Simulation summary

CsGeI3 (P4/mbm) by DFT (PBE) => atomic volume 43.2 A^3/atom [experiment: CsGeI3 (R3m): volume 42.79 Å³/atom (293 K, diffraction)]